DFT results

vdW-DF2 gives γ′-Ni3Al (Pm-3m) (+2% uniaxial strain along [001]) a D(E) averaged from about 0.2 eV below to about 0.2 eV above E$_F$ of 0.968 states/eV per atom, an avg. Fermi velocity v$_F$ of 2.302 10⁵ m/s, an electron spin polarization in an energy window around E$_F$ of -43.95 %, a largest atomic spin magnetic moment of 0.247 μ_B, an energy difference ΔE with respect to the unstrained lattice of 1.541 meV per atom and an applied uniaxial stress (σ > 0 for tension) of 2.182 GPa. In the lab, unstrained Ni3Al (cubic Cu3Au type (L1_2), Pm-3m) shows an ordered moment of 0.075 μB (for Ni, magnetisation).

DFT-HSE06 gives TaWZr$_2$C$_4$ (P2/m) a D(E) averaged from about 0.2 eV below to about 0.2 eV above E$_F$ of 0.245 states/eV per atom.

rVV10 predicts that TaPt$_2$Se$_4$Te$_2$ (C2/m) has a D(E) averaged from about 0.2 eV below to about 0.2 eV above E$_F$ of 0.732 states/eV per atom, a Hill-averaged shear modulus G$_H$ of 14.39 GPa, a Young's modulus (Voigt–Reuss–Hill average) of 38.39 GPa and a ν$_{VRH}$ of 0.334.

HISS predicts that TaMoW$_2$ (Fm$\bar{3}$m) (remark: doubtful) has a D(E) averaged from about 0.2 eV below to about 0.2 eV above E$_F$ of 0.288 states/eV per atom.

DFT-PBEsol gives La$_2$Cu$_4$Zn$_2$GaSn (C222) a D(E) averaged from about 0.2 eV below to about 0.2 eV above E$_F$ of 0.638 states/eV per atom.

DFT-PBEsol predicts that BaLaAg$_2$Sb$_2$ (P$\bar{3}$m1) has a D(E) averaged from about 0.2 eV below to about 0.2 eV above E$_F$ of 0.581 states/eV per atom, a Hill-averaged shear modulus G$_H$ of 28.65 GPa, a Young's modulus (Voigt–Reuss–Hill average) of 73.35 GPa, an elastic stiffness constant C$_{11}$ of 116.7 GPa, an elastic stiffness constant C$_{12}$ of 42.06 GPa and an elastic stiffness constant C$_{13}$ of 40.74 GPa.

HSEsol gives LiZrBi (P4/nmm) a D(E) averaged from about 0.2 eV below to about 0.2 eV above E$_F$ of 0.570 states/eV per atom.

DFT-r2SCAN gives Sc2Pd3Sn2 (R3m) a D(E) averaged from about 0.2 eV below to about 0.2 eV above E$_F$ of 0.639 states/eV per atom.

OFR2 gives VB (I4$_1$/amd) a D(E) averaged from about 0.2 eV below to about 0.2 eV above E$_F$ of 0.336 states/eV per atom.

DFT-HSE06 gives α-Sn (Fd$\bar{3}$m) (-2.4% biaxial strain in the (001) plane) a D(E) averaged from about 0.2 eV below to about 0.2 eV above E$_F$ of 0.007 states/eV per atom, an energy difference ΔE with respect to the unstrained lattice of 9.820 meV per atom and a mean in-plane stress (negative in compression) of -1.890 GPa.

r²SCAN+SOC gives KPt$_2$P$_2$ (I4/mmm) a D(E) averaged from about 0.2 eV below to about 0.2 eV above E$_F$ of 0.407 states/eV per atom.

DFT-HSE06 predicts that NbRh$_2$Al$_3$ (P4/mmm) (-1% biaxial strain in the (001) plane) has a D(E) averaged from about 0.2 eV below to about 0.2 eV above E$_F$ of 0.319 states/eV per atom, an energy difference ΔE with respect to the unstrained lattice of 2.647 meV per atom and a mean in-plane stress (negative in compression) of -2.830 GPa.